1. potassium iron sulfide (KFe₂S₂) in I4/mmm: r2SCAN calculated least direct gap 0.28 eV
2. NaSbTe₂ in R3̄m: HSE06+D3 calculated least direct gap 1.45 eV, density 5.70 g/cm³, energy above competing phases -27 meV/atom [expt.: NaSbTe2 (alloy, Fm-3m): band gap = 0.47 eV; NaSbTe2 (cubic, Fm-3m): density = 5.24 g/cm³ (X-ray density, metastable, quenched)]
3. Co(NH3)(NH2)Cl in P1: r²SCAN+rVV10 calculated least direct gap 2.18 eV
4. manganese niobium bromide (MnNbBr₆) in P312: r²SCAN+U+rVV10 calculated least direct gap 0.55 eV
5. HgAgSI in Pmma: HSE06 calculated least direct gap 2.44 eV
6. thallium mercury sulfide (Tl₂Hg₃S₄) in P3m1: PBEsol calculated least direct gap 0.36 eV
7. strontium molybdenum trioxide (SrMoO₃) in P2₁/m: r²SCAN+U calculated least direct gap 1.05 eV
8. calcium palladium hydride (Ca₂PdH₄) in Imm2: HSE06 calculated least direct gap 1.62 eV
9. VLiSi₂O₆ in C2/c: r²SCAN+U calculated least direct gap 1.84 eV
10. barium aluminum antimonide (Ba₃AlSb₃) in Cmce: HSE06 calculated least direct gap 0.98 eV, calculated band gap with spin-orbit coupling 0.80 eV
11. thallium manganese oxide (TlMnO₃) in C2/m: r²SCAN+U calculated least direct gap 1.91 eV
12. SOF4 in C2/c: r²SCAN+rVV10 calculated least direct gap 4.90 eV
13. barium cadmium tungsten oxide (Ba₂CdWO₆) in R3̄: PBE0 calculated least direct gap 5.61 eV, density 7.61 g/cm³, energy above competing phases -30 meV/atom
14. tripotassium phosphide (K₃P) in P6₃/mmc: PBE calculated least direct gap 0.30 eV
15. monoclinic hafnium dioxide: PBEsol calculated least direct gap 4.05 eV [expt.: smallest direct gap = 5.61 eV (monoclinic, powder, 300 K, diffuse reflectance)]
16. HfSe₂S in Pnma: HSE06 calculated least direct gap 1.37 eV, calculated band gap with spin-orbit coupling 1.07 eV